Calculated properties

Task: estimate the HSE06@PBE result for the (100) GaAl2PAs2 surface in I-4m2 (film 6.0 angstroms in thickness).
Answer: electron affinity χ 4.77 eV

Task: estimate the HSE03 result for a free-standing 2D crystal of Pb2Pt2S3Se5 (remark: doubtful).
Answer: electron affinity χ 5.28 eV

Task: estimate the HSE06@PBE result for the (10-10) GaN surface (film 5.5 angstroms in thickness).
Answer: electron affinity χ 3.47 eV
In experiments on it, the electron affinity is 4.06 eV ((10-10) face, scanning tunnelling spectroscopy in vacuum).

Q: What does PBEsol give for the (001) orthorhombic LiO2 surface (film 5.3 angstroms in thickness)?
A: The electron affinity χ is 4.26 eV.

Q: What does PBE give for a (100)-oriented film of SiO2 (roughly 8 angstroms thick)?
A: The electron affinity χ is 2.49 eV.

Task: estimate the WC result for the (001) Si surface (H-capped slab of thickness 8.2 Å).
Answer: electron affinity χ 3.73 eV

Task: estimate the PBEsol result for the (010) surface of TiSnO4 in Cmmm (10.0 Å film).
Answer: electron affinity χ 5.59 eV

Q: What does PBEsol give for the (11-20) surface of GaAlNAs in P3m1 (3.5 Å film)?
A: The electron affinity χ is 3.21 eV.

Task: estimate the MS2 result for the (10-10) 4H-SiC surface (H-capped slab of thickness 10.7 Å).
Answer: electron affinity χ 2.37 eV

Task: estimate the r²SCAN result for the (100) Cd3SSeTe surface in Imm2 (film 8.9 angstroms in thickness).
Answer: electron affinity χ 4.17 eV

Task: estimate the PW91 result for the (11-20) surface of BeZnO2 in P3m1 (8.9 Å film).
Answer: electron affinity χ 3.35 eV

Task: estimate the PBE result for the (100) tetragonal ZrOS surface (film 5.4 angstroms in thickness).
Answer: electron affinity χ 4.04 eV